Computed values

c-Si; DFT (PBE); Hill-averaged shear modulus G_H: 62.21 GPa; modulus of elasticity (Hill average): 151.3 GPa; elastic stiffness constant C11: 152.8 GPa; elastic stiffness constant C12: 57.05 GPa; elastic stiffness constant C44: 74.16 GPa [experimental value: shear modulus = 65.97 GPa (298 K), Young's modulus = 160 GPa (roughly), C11 = 165.8 GPa (diamond cubic, single crystal, 298 K, p-type, 410 ohm cm), C12 = 65.23 GPa (single crystal, 298 K), C44 = 79.62 GPa (cubic, single crystal, 298 K)]
HfSSe (space group P3m1), -0.75% uniaxial strain along [1-100]; PBE+D3(BJ); softest optical mode frequency at q = 0 (negative if unstable): 108.0 cm-1
TaNb3 (space group Fm-3m), on the lattice of TaW3; DFT (PBEsol); softest optical mode frequency at q = 0 (negative if unstable): 170.9 cm-1
CdHgV4O8 (space group F-43m); DFT (PBE) (remark: not the ground state; doubtful: it includes the strain energy of another functional's geometry); ΔH_f: -1.76 eV atom⁻¹
1T-PtSSe; DFT-LDA; mean carrier speed at the Fermi energy: 4.093 10⁵ m/s; Hill-averaged shear modulus G_H: 48.78 GPa; modulus of elasticity (Hill average): 122.1 GPa; elastic stiffness constant C11: 218.7 GPa; elastic stiffness constant C12: 74.87 GPa; elastic stiffness constant C13: 54.87 GPa
Hg5STe4 (space group I4/mmm), on the lattice of Sn5STe4; DFT (PBE); DOS near E_F (about ±0.2 eV): 0.714 states/eV per atom
4H-SiC, -1.2% biaxial strain in the (0001) plane; r2SCAN meta-GGA; energy relative to the unstrained structure: 6.040 meV atom⁻¹; direction-averaged in-plane stress σ_ip (positive for tension): -7.845 GPa
MgSn3O4 (space group P4mm); PBE+D3(BJ); ΔH_f: -1.59 eV atom⁻¹
A15 Nb3Ga; vdW-DF-cx (remark: doubtful: it includes the strain energy of another functional's geometry); ΔH_f: -0.18 eV atom⁻¹
Mn3BN3 (space group P4/mmm); DFT (PBEsol); crystal density: 6.149 g/cm^3; ⟨d_NN⟩: 1.761 Å; a: 2.931 Å; unit cell dimension c: 6.843 Å; average first-shell bond length around the Mn site: 2.056 Å
Re3Mn3In2C2 (space group P-4m2), -3% biaxial strain in the (001) plane; SCAN (remark: not the ground state); computed E_gap: 0.00 eV
Zr3Si3N8 (space group R3), +1.2% biaxial strain in the (0001) plane; vdW-DF-C09; computed E_gap: 2.35 eV
L12 TiPd3 (space group Pm-3m); MACE-MPA-0 (machine-learned potential); average volume per atom: 15.1 A^3/atom [experimental value: volume = 13.94 Å³/atom (diffraction)]
In3GaP4 (space group Cm); HSEsol; computed minimum direct band gap: 1.167 eV [experimental value: In0.75Ga0.25P (P63mc): band gap = 1.6 eV (nanostructure, 10 K, photoluminescence assigned to band-to-band emission)]
Fe (space group Fm-3m); r2SCAN+rVV10 (remark: doubtful); K_0: 322 GPa [experimental value: Fe (bcc, Im-3m): bulk modulus = 168.3 GPa]
Rb2CoF5 (space group C2/m); PBE+U; a: 13.65 Å; lattice constant b: 5.993 Å; unit cell dimension c: 7.621 Å; ∠(a, c) of the conventional cell: 117.3 deg
1T-PtS2 (space group P-3m1); vdW-DF-C09 (remark: doubtful: it relaxed to a cell whose proportions differ from the given one's by over 8%); K_0: 66 GPa
Sr2PbRuO6 (space group P4/mmm); DFT (PBEsol); ΔH_f: -1.74 eV atom⁻¹
vacancy-ordered double perovskite Cs2SnCl6 (space group Fm-3m), -1.2% biaxial strain in the (001) plane; GLLB-SC; electron effective mass m*: 0.71 m_0
SnSiO4 (space group P21/c); rigid-ion Morse (force field); average volume per atom: 10.1 A^3/atom
δ′-NbN, +0.8% uniaxial strain along [0001]; PET-MAD-S 1.6 (machine-learned potential); average volume per atom: 10.8 A^3/atom [experimental value: unstrained NbN (P63/mmc): volume = 10.55 Å³/atom (diffraction)]
cubic YSn3, on the lattice of YPb3; PET-MAD-S 1.6 (machine-learned potential); softest optical mode frequency at q = 0 (negative if unstable): 34.59 cm-1
Ag3Cu2NiIn2 (space group Amm2); DFT (PBEsol); crystal density: 9.868 g/cm^3; ⟨d_NN⟩: 2.697 Å; a: 4.511 Å; lattice constant b: 5.603 Å; unit cell dimension c: 9.838 Å; In-site bond length averaged over the 12 nearest neighbours: 2.819 Å
TiCr3O6 (space group R3); rev-vdW-DF2+U (remark: doubtful); highest spin magnetic moment among all atomic sites: 2.800 Bohr magnetons
HfZrTi2O8 (space group P-4m2), -2.4% biaxial strain in the (110) plane, other dimensions held; DFT (PBEsol); energy relative to the unstrained structure: 19.70 meV atom⁻¹; direction-averaged in-plane stress σ_ip (positive for tension): -10.39 GPa
Na2ZnO2 (space group P21/c); vdW-DF-cx; ΔH_f: -1.54 eV atom⁻¹ [experimental value: Na2ZnO2 (phase not stated): formation enthalpy = -188 kcal/mol (298 K)]
Sb2Se5 (space group P21/c); DFT (PBEsol); crystal density: 5.285 g/cm^3; ⟨d_NN⟩: 2.477 Å; a: 13.15 Å; lattice constant b: 5.191 Å; unit cell dimension c: 11.87 Å; ∠(a, c) of the conventional cell: 97.79 deg
Ag2Mn3NbO8 (space group C2/m); PBE+U; a: 10.37 Å; lattice constant b: 6.590 Å; unit cell dimension c: 6.436 Å; ∠(a, c) of the conventional cell: 124.9 deg
Ge3Si3N8 (space group C2); PBEsol+D3(BJ); electron effective mass m*: 0.39 m_0
Ti4CN3 (space group Cmmm), +1.2% uniaxial strain along [001]; GFN1-xTB (tight binding); energy relative to the unstrained structure: 1.384 meV atom⁻¹; uniaxial normal stress (compression negative): 3.468 GPa
Zn2MnGe2 (space group Imm2); PET-OMat-S (machine-learned potential); average volume per atom: 18.3 A^3/atom
TaSnS4, sheet, +2% biaxial strain in its plane; r2SCAN meta-GGA; DOS near E_F (about ±0.2 eV): 0.400 states/eV per atom